Calculated properties

Y2ScInN4 (space group P2/m, monoclinic)
functional: MACE-MPA-0+D3(BJ) (machine-learned potential)
volume per atom: 13.1 Å^3/atom

In2GaP2As (space group P3m1)
functional: PBEsol
volume per atom: 24.5 Å^3/atom

GaAlO3 (space group R-3), -1.2% biaxial strain in the (10-10) plane
functional: MACE-MPA-0 (machine-learned potential)
volume per atom: 9.2 Å^3/atom

P2Pd (space group I4/mmm, tetragonal)
functional: PBE+D3(BJ)
volume per atom: 14.5 Å^3/atom

diamond (C)
functional: LDA
volume per atom: 5.6 Å^3/atom
experiment: volume 5.67 Å³/atom (323 K, diffraction)

ZrSnS3Se (space group P3m1, trigonal)
functional: PET-OMat-S+D3(BJ) (machine-learned potential)
volume per atom: 22.8 Å^3/atom

half-Heusler HfNiSn (space group F-43m)
functional: PBEsol
volume per atom: 18.3 Å^3/atom
experiment: volume 18.77 Å³/atom (diffraction)

Cd3Se2Te (space group Cmc2_1, orthorhombic), biaxially strained by +2% in the (010) plane
functional: SevenNet-l3i5+D3(BJ) (machine-learned potential)
volume per atom: 31.3 Å^3/atom

ordered Mg0.5Zn0.5O (space group Cmmm, orthorhombic)
functional: PBE
volume per atom: 12.8 Å^3/atom

Ba3ZrHf2O9 (space group P-3m1, trigonal)
functional: MACE-MPA-0 (machine-learned potential)
volume per atom: 15.1 Å^3/atom

TaAs (space group F-43m, cubic)
functional: MACE-MPA-0 (machine-learned potential)
volume per atom: 24.6 Å^3/atom

AgAu2Sn (space group F-43m)
functional: PBE
volume per atom: 19.7 Å^3/atom

A15 Ti3Hg
functional: r²SCAN
volume per atom: 17.3 Å^3/atom
experiment: volume 17.44 Å³/atom (diffraction)

MgY2Ge2 (space group P4/mbm, tetragonal), biaxially strained by -1.5% in the (100) plane
functional: SevenNet-0 (machine-learned potential)
volume per atom: 22.4 Å^3/atom

scheelite-type CeGeO4
functional: SevenNet-0 (machine-learned potential)
volume per atom: 12.4 Å^3/atom

Nb2CSn MAX phase
functional: PET-OMAD-S (machine-learned potential)
volume per atom: 15.5 Å^3/atom

LiTlTaP3 (space group Ama2, orthorhombic)
functional: PBEsol
volume per atom: 19.0 Å^3/atom

Li2SeO (space group P6_3mc, hexagonal)
functional: PBEsol
volume per atom: 13.4 Å^3/atom

SrMgSe2 (space group R-3m, rhombohedral), biaxially strained by -2.25% in the (0001) plane
functional: PET-MAD-S 1.6 (machine-learned potential)
volume per atom: 24.6 Å^3/atom

SnSi6C (space group Cm)
functional: PBEsol
volume per atom: 18.3 Å^3/atom

SbGaS2Te (space group Imm2, orthorhombic), P = 4 GPa
functional: PET-OMAD-S (machine-learned potential)
volume per atom: 25.1 Å^3/atom

Mg2GeO4 (space group P-3m1), -0.8% uniaxial strain along [11-20]
functional: PBE
volume per atom: 11.3 Å^3/atom
experiment: unstrained Mg2GeO4 (Fd-3m): volume 10.01 Å³/atom (diffraction)

WNiAl3 (space group I4mm, tetragonal)
functional: PET-OMat-S (machine-learned potential)
volume per atom: 14.2 Å^3/atom

NbMo (space group Pm-3m, cubic)
functional: MACE-MPA-0 (machine-learned potential)
volume per atom: 16.9 Å^3/atom

CuPt-ordered In0.5Al0.5P
functional: PBEsol
volume per atom: 22.8 Å^3/atom

GeTiO4 (space group P312, trigonal), biaxially strained by +0.5% in the (0001) plane
functional: PBEsol
volume per atom: 21.6 Å^3/atom

Pb2HfTiO6 (space group P4mm, tetragonal)
functional: r²SCAN
volume per atom: 13.3 Å^3/atom

Pb2MoO5 (space group C2/m)
functional: PET-MAD-S 1.6 (machine-learned potential)
volume per atom: 17.5 Å^3/atom
experiment: volume 16.98 Å³/atom (diffraction)

Li2I3 (space group R-3c, rhombohedral)
functional: PET-MAD-S 1.6 (machine-learned potential)
volume per atom: 30.3 Å^3/atom

InGaZnO4 (space group R3m), +2% biaxial strain in the (0001) plane
functional: PBE
volume per atom: 12.4 Å^3/atom

ordered Ta0.5Nb0.5B (space group Amm2, orthorhombic)
functional: PET-MAD-S 1.6 (machine-learned potential)
volume per atom: 11.3 Å^3/atom

Pb2FeO3 (space group Immm, orthorhombic)
functional: PBE
volume per atom: 15.9 Å^3/atom